Computed values

1. C5H5BrNO4Re (P-1), external pressure of 2 GPa: CAM-B3LYP calculated smallest direct gap 7.160 eV
2. InNa2BO4 (I-4): LDA calculated smallest direct gap 2.858 eV
3. Hf2ZrGeO8 (Pm): PBEsol calculated smallest direct gap 4.074 eV
4. Sr5N2Se2 (C2/m): r²SCAN calculated smallest direct gap 1.190 eV
5. GaInZn2MgO6 (Pm), +1% equibiaxial strain in (001): PBE0@PBE calculated smallest direct gap 3.410 eV
6. WRb4O5 (I4): DD-PBE0 calculated smallest direct gap 5.958 eV
7. Zn3PbSSe3 (Pmm2), [010] axis strained uniaxially by +1.5%: MN12-SX calculated smallest direct gap 2.140 eV
8. C5FeO5 (C2/c), external pressure of 3 GPa: LDA calculated smallest direct gap 3.466 eV
9. ZrBaO3 (I4/mcm), +4.5% shear, axes [100] and [001]: evGW@r2SCAN calculated smallest direct gap 5.362 eV, median energy of the optical transitions 10.63 eV [expt.: unstrained ZrBaO3 (cubic perovskite, Pm-3m): smallest direct gap = 4.86 eV (UV-visible transmittance)]
10. CH8N4O4S (P-1), at 0.5 GPa: optB88-vdW calculated smallest direct gap 5.314 eV
11. VTaCu6Te8 (P-4m2), +2% equibiaxial strain in (110): TASK calculated smallest direct gap 1.133 eV
12. CoTeBr (P2_1/m), constrained to the CoTeI lattice: HSE06 calculated smallest direct gap 1.567 eV
13. LaScWO6 (P312): PBEsol calculated smallest direct gap 3.380 eV
14. Te (P3121), +2.4% uniaxial strain along [0001], other dimensions held: HSE06 calculated smallest direct gap 0.855 eV, energy relative to the unstrained cell 3.687 meV/atom, uniaxial stress, positive in tension 1.421 GPa [expt.: unstrained Te (P3121): band gap = 0.33 eV (298 K)]
15. CdTl2MgF6 (P4/mmm), external pressure of 3 GPa: GAM calculated smallest direct gap 3.900 eV
16. ZrAg2Ca2Se4S (Cm): HSE06 calculated smallest direct gap 1.265 eV
17. Li4CaP2 (R-3m): DD-RSH-CAM calculated smallest direct gap 2.915 eV
18. Mo2ZnMgN4 (P-3m1): MN12-SX calculated smallest direct gap 2.551 eV
19. ordered Mg0.4Zn0.6O (Imm2), -4.5% equibiaxial strain in (001): HSE06@PBE calculated smallest direct gap 3.367 eV [expt.: Mg0.4Zn0.6O (alloy, wurtzite, P63mc): optical gap = 4.35 eV (film, 298 K, direct-gap plot, excitonic edge, barrier layer, optical transmittance)]
20. C2N4O4Te3 (C2/c), [100] axis strained uniaxially by +2%: HSEsol calculated smallest direct gap 1.290 eV
21. Zn4CdS2Se3 (R3m), +2.4% equibiaxial strain in (0001): PBEsol calculated smallest direct gap 1.102 eV
22. Sr2PdH4 (I4/mmm): PBEsol0 calculated smallest direct gap 2.578 eV
23. ordered SnS0.5Se0.5, two-dimensional structure: HSE06@PBE calculated smallest direct gap 1.458 eV
24. SrBaGeS4 (P2_1/m), [100] axis strained uniaxially by -2.4%: B1WC calculated smallest direct gap 3.721 eV
25. Rb2TeO2F4 (I4/m): PBEsol calculated smallest direct gap 3.357 eV
26. In3Al3Se2S4 (P1): HSE06 calculated smallest direct gap 1.115 eV
27. ZrMnO3 (R3c), +0.75% equibiaxial strain in (0001): HSE06 calculated smallest direct gap 4.536 eV, largest spin moment on one atom 4.535 μB
28. BaCu4Se3 (Cmcm), +1.5% biaxial strain in the (100) plane: r²SCAN (remark: doubtful: the gap is so narrow that the bands may be crossed or inverted) calculated smallest direct gap 0.210 eV
29. ordered WS1.5Se0.5 (R3m), -1.2% equibiaxial strain in (0001): r2SCAN+rVV10 calculated smallest direct gap 1.999 eV
30. SnBa5S6 (C2/m), +1.5% equibiaxial strain in (100): r²SCAN calculated smallest direct gap 2.442 eV
31. GaIn2TeSe2 (Cm), [100] axis strained uniaxially by -3%: HSE06+D3 calculated smallest direct gap 1.338 eV
32. SnPbLi2S2Se2 (P2), -1.5% equibiaxial strain in (001): HSE06 calculated smallest direct gap 2.673 eV, energy relative to the unstrained cell 1.504 meV/atom, mean in-plane stress, positive in tension -0.148 GPa